With DFT (PBEsol), we obtain for La1 Rb1 S2 (R-3m) a lattice constant a of 4.267 angstrom and a unit-cell parameter c of 22.62 angstrom. As measured, it has a = 4.292, c = 22.89 Å (Guinier powder diffraction).

With MACE-MPA-0+D3(BJ) (machine-learned potential), we obtain for a neutral bromine vacancy in Br2 F8 K1 Na1 (I422) (24-atom cell, from the pure elements) a formation energy E_f of 4.05 eV.

With DFT (PBE), we obtain for a neutral Nb-on-Al antisite in NbAlN2 (P-3m1) (under +2.4% of biaxial strain in the (0001) plane (on the ordered crystal's own axes), 36-atom cell) a density of states within about 0.4 eV of the Fermi energy of 0.333 states/eV per atom.

With DFT (PBE), we obtain for neutral antisite carbon on the nitrogen sublattice (site 1 of 6) in C2 Hf6 N6 Ti1 Zr1 (Pm) (32-atom cell) a density of states within about 0.4 eV of the Fermi energy of 0.300 states/eV per atom.

Calculations on nitrogen at the oxygen position (site 1 of 3) in Ta2O5 (tantalum pentoxide) (Cmmm) (1 in 20) with DFT (PBEsol) yield a lattice constant a of 3.844 angstrom, a b-axis length of 13.02 angstrom, a unit-cell parameter c of 3.864 angstrom, an average distance from the dopant site to its 2 nearest neighbors of 1.989 angstrom and a relative change in volume per atom of -0.149 %.

Calculations on the (100) surface of beta-Ga2O3 (C2/m) (17.9 Å film) with PBE+D3 yield a valence band maximum below the vacuum level of 7.02 eV.

Calculations on a (110)-oriented D03 triiron silicide surface (3.9 Å film) with DFT (PBEsol) yield a surface energy per unit area of 2.57 J m⁻².

Calculations on B4 Hf1 Ti1 (P6/mmm) with r2SCAN meta-GGA yield a density of states within about 0.4 eV of the Fermi energy of 0.124 states/eV per atom.